Calculated properties

Ga2Al3PSb4 [Cm], neutral Sb-on-Al antisite (next to 3 P and 1 Sb), 30-atom cell, from the pure elements / DFT-PBEsol / defect formation energy 1.09 eV
AlBCO [P3m1, No. 156] / DFT (LDA) / effective mass of electrons 0.51 m₀
tetragonal germania(001) surface, film thickness 5.8 Å / DFT-r2SCAN / ionization energy 8.54 eV
TaNb2N3(010) surface [Cm, No. 8], film thickness 8.8 Å / DFT-r2SCAN / electronic DOS in a window of about ±0.2 eV centered on the Fermi energy 0.488 states/eV per atom
YTi2Ga4(101) surface [I4/mmm, No. 139], film thickness 12.5 Å / optB88-vdW (remark: doubtful: it includes the strain energy of another functional's geometry) / surface energy γ 1.43 J/m²
LaMn2Si2(101) surface [I4/mmm, No. 139], film thickness 7.4 Å / DFT-r2SCAN / work function φ 4.36 eV
ReMoW2S8, ultrathin sheet / PET-OMAD-S (machine-learned potential) / max. Γ phonon freq. (computed cell) 428.6 1/cm
ThTe2I2 [C2/m, No. 12], point defect V_Th^0, pure-element reservoirs, 30-atom supercell / rVV10 / defect formation energy 5.93 eV
Ge3SSeTe [Cm, No. 8], point defect Se_Te^0, 24-atom host supercell / HSEsol / calculated largest energy gap near the Fermi level 0.534 eV / calculated HOMO-LUMO energy gap ΔE_HL 0.534 eV
ordered Zn0.25Cd0.75S0.25Se0.25Te0.5 [Pmm2, No. 25] / MACE-MPA-0 (machine-learned potential) / polycrystalline transverse sound velocity 1.723 km/s / Debye temperature (elastic) 184.3 K
InAlS3 [Cm, No. 8] / r²SCAN+D4 (remark: doubtful: it includes the strain energy of another functional's geometry) / formation enthalpy -0.98 eV per atom
NaAlO2 [P41212] / DFT-PBEsol / average electronic part of the relative permittivity 2.630 / long-wavelength index of refraction (isotropic average) 1.622 / birefringence Δn (n_e − n_o) -0.016; vs experimental value: NaAlO2 (Pna21): refractive index 1.566 (at 589 nm)
Li2HfWO6 [R3, No. 146] / revPBE (remark: doubtful: it includes the strain energy of another functional's geometry) / formation enthalpy -2.42 eV per atom
antimony, film with its surfaces parallel to the (0001) planes, ~7 Å thick / WC / work function φ 4.36 eV
K3GaP2(110) surface [C2/c, No. 15], film thickness 14.6 Å / HSE06@PBE / calculated E_g 1.77 eV
Heusler MnNi2Ge [Fm-3m], (110) surface, 8.2 Å film / DFT (LDA) / net spin moment 1.10 μ_B/atom
ordered Na0.5Li0.5Ag3I4 [F-43m, No. 216] / PET-OMAD-S (machine-learned potential) / V/N 34.6 Å3/atom
Cu2ScInW4O16 [C2, No. 5] / PET-OMAD-S (machine-learned potential) / bulk modulus B_0 134 GPa
zinc-blende indium phosphide [F-43m, No. 216], point defect Cd_In, 1/16 substitution / DFT-PBEsol (remark: doubtful) / substitution energy E_sub 0.90 eV
β-zirconium nitride chloride, ultrathin sheet, 2-layer-thick film / PBE+D3(BJ) / calculated lowest direct band-gap energy E_dir 2.144 eV; vs experimental value: bulk ZrNCl (R-3m): smallest direct gap 3.4 eV (at an unstated temperature, by optical absorption)
K4PtNiH4 [P4/mmm, No. 123] / HSEsol / calculated E_g 0.63 eV
Pb2SeTe [R-3m], (11-20) surface, 4.4 Å film / DFT-PBE / EA 3.42 eV
BaPbHfZrO6 [Pmmm, No. 47] / DFT-r2SCAN (remark: doubtful) / m_h* (harmonic average over directions) 1.659 m₀
GeBiTe2 [R-3m, No. 166] / PET-OMAD-S (machine-learned potential) / elastic stiffness c44 40.05 GPa / Voigt-Reuss-Hill Poisson ratio ν_VRH 0.344 / longitudinal wave speed c_L in a polycrystal 3.127 km/s / polycrystalline transverse sound velocity 1.524 km/s / Debye temperature (elastic) 166.5 K